Computed values

With r²SCAN+U+rVV10, we obtain for (NH4)2VOF4 (Pna21) an atomic volume of 7.9 A^3/atom.

With r²SCAN+rVV10, we obtain for orthorhombic C3H10Cl2N2Pd (Pbcm) an atomic volume of 10.0 A^3/atom. When it is measured, the volume is 10.75 Å³/atom (296 K, diffraction).

Calculations on orthorhombic V2FePd6 (Fmmm) with r2SCAN yield an atomic volume of 14.4 A^3/atom.

Calculations on monoclinic TaNbS4 (Pm) with r²SCAN+rVV10 yield an atomic volume of 19.7 A^3/atom.

Calculations on hexagonal HfNi2As (P6_3/mmc) with r2SCAN yield an atomic volume of 14.0 A^3/atom.

Calculations on orthorhombic CuMgPtO4 (Imma) with r2SCAN yield an atomic volume of 11.1 A^3/atom.

Calculations on monoclinic Sc4GeSe2S (P2/m) with r2SCAN yield an atomic volume of 19.9 A^3/atom.

Calculations on cubic HfMn (Pm-3m) with r2SCAN yield an atomic volume of 17.8 A^3/atom.

Calculations on KGaAsH (P3m1) with r2SCAN yield an atomic volume of 21.2 A^3/atom.

Calculations on monoclinic Na3Cr2SbS6 (C2/m) with r2SCAN yield an atomic volume of 19.5 A^3/atom.

Calculations on monoclinic CuCoSe4 (P2_1/c) with r2SCAN yield an atomic volume of 17.9 A^3/atom.

With r2SCAN, we obtain for tetragonal TlSnSbO6 (P4_2nm) an atomic volume of 12.7 A^3/atom.

Calculations on Li2Mg2US6 (C2/m) with r2SCAN yield an atomic volume of 19.9 A^3/atom.

With r2SCAN, we obtain for orthorhombic Y2Ga3Al (Fmmm) an atomic volume of 21.1 A^3/atom.

Calculations on CsC4O3N2H4I (P-1) with r2SCAN yield an atomic volume of 15.8 A^3/atom. Experiment gives it a volume of 15.54 Å³/atom (293 K, diffraction).

Calculations on orthorhombic CuAu4Ga (Cmmm) with r2SCAN yield an atomic volume of 16.1 A^3/atom.